Calculated properties

At the SevenNet-0 (machine-learned potential) level, TaWMo2P4 (Cm) (+2% biaxial strain in the (100) plane) shows an atomic volume of 15 Å³/atom.
At the PW91 level, WTi3Si4 (Pm, no. 6) (uniaxially strained by +1% along [100]) shows a density of electronic states g(E) within roughly 0.2 eV on either side of the Fermi level of 0.556 states/eV per atom.
According to GFN1-xTB (tight binding), Ti3SeS2 (Cm, no. 8) (uniaxially strained by -0.8% along [100]) has a density of electronic states g(E) within roughly 0.2 eV on either side of the Fermi level of 1.980 states/eV per atom.
At the PBEsol level, Sc2InAlN4 (R3m, no. 160) ((0001)-plane biaxial strain: +0.5%) shows a unit-cell edge length a of 3.148 Å, a lattice parameter c of 30.51 Å, a calculated density of 5.473 g cm⁻³, a mean nearest-neighbour distance of 2.192 Å, a shortest center-to-vertex distance in the Sc coordination polyhedron of 2.212 Å and a longest Sc bond length in the first coordination shell of 2.238 Å.
At the PET-OMat-S (machine-learned potential) level, O3-lithium nickel oxide (at p = 5 GPa) shows an atomic volume of 8 Å³/atom.
According to WC, Ba2TaSnO6 (P4/mmm, no. 123) ((001)-plane biaxial strain: +2.4%) has a computed band gap of 0.0 eV.
According to PBE+D3(BJ), TiMoS2Te2 (P-6m2, no. 187) has an atomic volume of 21 Å³/atom.
At the PBE+D3(BJ) level, VMoSe2Te2 (P3m1) shows a calculated density of 7.126 g cm⁻³, a mean nearest-neighbour distance of 2.570 Å, a unit-cell edge length a of 3.398 Å, a lattice parameter c of 13.05 Å and a mean distance between the vanadium site and the 6 closest atoms of 2.580 Å.
According to LDA, CdMg (Pm-3m) has a density of electronic states g(E) within roughly 0.2 eV on either side of the Fermi level of 0.354 states/eV per atom and an average Fermi velocity of 13.20 10⁵ m/s.
According to LDA, a 2D form of WSSe (remark: doubtful) has an E_vac − E_CBM of 4.2 eV.
According to WC, a 2D form of Fe2STe (remark: doubtful) has a work function Φ of 4.3 eV.
According to PBE+D3(BJ), Sn4Se5S3 (Cm, no. 8) (uniaxially strained by +3% along [001]) (remark: doubtful) has an electron band mass of 0.52 mₑ.
According to rVV10, WTiMo2Te8 (Pmm2, no. 25) has a unit-cell edge length a of 3.633 Å, a unit cell dimension b of 14.03 Å, a lattice parameter c of 6.331 Å, a calculated density of 7.434 g cm⁻³ and a mean nearest-neighbour distance of 2.772 Å.
At the PBEsol level, BaAl2ZrO6 (P21/m, no. 11) shows a unit-cell edge length a of 5.309 Å, a unit cell dimension b of 9.687 Å, a lattice parameter c of 5.391 Å, a calculated density of 4.534 g cm⁻³, a mean nearest-neighbour distance of 1.871 Å and an interaxial angle β in the conventional cell of 90.40 °.
At the PET-OMAD-S (machine-learned potential) level, Ga2PAs (P3m1, no. 156) (fixed In2PAs cell) shows a C44 of 28.14 GPa, a Poisson's ratio from the Hill-averaged bulk and shear moduli of 0.049, a longitudinal wave velocity of the polycrystalline aggregate of 4.089 km/s, a shear sound speed (polycrystalline) of 2.816 km/s and an elastic Debye temperature θD of 304.9 K.
At the r2SCAN level, VCr2Sn (Fm-3m, no. 225) (remark: doubtful) shows an elastic Debye temperature θD of 461.3 K.
According to PBE+D3(BJ), Cu2PBr (P3m1, no. 156) has a formation energy of -0.1 eV atom⁻¹.
According to CHGNet 0.3.0 (machine-learned potential), GST (Cm, no. 8) ((001)-plane biaxial strain: +2%) has an E_strain of 1.921 meV per atom and a ⟨σ∥⟩ (tension positive) of 0.460 GPa.
At the PBE level, a 2D form of zinc selenate shows an E_vac − E_CBM of 6.2 eV.
At the LDA level, TiReS4 (P-6m2, no. 187) shows a density of electronic states g(E) within roughly 0.2 eV on either side of the Fermi level of 0.706 states/eV per atom.
According to PBEsol, Mn2AuAl (Pmmm, no. 47) ((001)-plane biaxial strain: -0.75%) has a density of electronic states g(E) within roughly 0.2 eV on either side of the Fermi level of 0.812 states/eV per atom, an average Fermi velocity of 3.048 10⁵ m/s, a spin polarization near the Fermi level of -45.47 %, a maximum local spin moment of 2.881 Bohr magnetons, an E_strain of 1.152 meV per atom and a ⟨σ∥⟩ (tension positive) of -1.601 GPa.
At the r2SCAN+D3(BJ) level, Hf2CS2 (I4/mmm, no. 139) shows a unit-cell edge length a of 4.323 Å, a lattice parameter c of 10.86 Å, a calculated density of 7.086 g cm⁻³ and a mean nearest-neighbour distance of 2.365 Å.
At the PBE level, η2-AlCu (C2/m, no. 12) ((100)-plane biaxial strain: +2.4%) shows an atomic volume of 15 Å³/atom. When unstrained AlCu (C2/m) is measured, the volume is 14.03 Å³/atom (diffraction).
According to HSE06, lead magnesium tungstate (Fm-3m, no. 225) (fixed Ba2MgWO6 cell) has a computed band gap of 3.7 eV.
At the LDA level, As4SeO (Pc) shows an atomic volume of 19 Å³/atom.
According to mBJ, PbSrTi2O6 (Fm-3m, no. 225) (fixed BaSrTi2O6 cell) has a computed lowest direct band-gap energy E_dir of 2.758 eV.
At the MACE-MPA-0 (machine-learned potential) level, Ni3Ag3Sn2 (P4mm) (at 4 GPa) shows an atomic volume of 16 Å³/atom.
At the PBEsol level, magnesium metasilicate (Cm, no. 8) ((100)-plane biaxial strain: -1.5%) shows a computed band gap of 1.4 eV. Measurements on unstrained MgSiO3 (enstatite, Pbca) find a band gap of 8.8 eV (300 K, normal-incidence specular reflectance).
According to LAK, TiVMoN3 (P3m1, no. 156) (at p = 4 GPa) has a density of electronic states g(E) within roughly 0.2 eV on either side of the Fermi level of 0.462 states/eV per atom.
According to WC, LuSc2N3 (Immm, no. 71) has an atomic volume of 12 Å³/atom.
At the PBEsol level, hcp cobalt shows an atomic volume of 10 Å³/atom. In experiments on Co (P63/mmc), the volume is 11.08 Å³/atom (diffraction).
At the GLLB-SC level, Al2PAs (R3m) (+3.6% biaxial strain in the (0001) plane, other dimensions held) shows a computed band gap of 2.6 eV.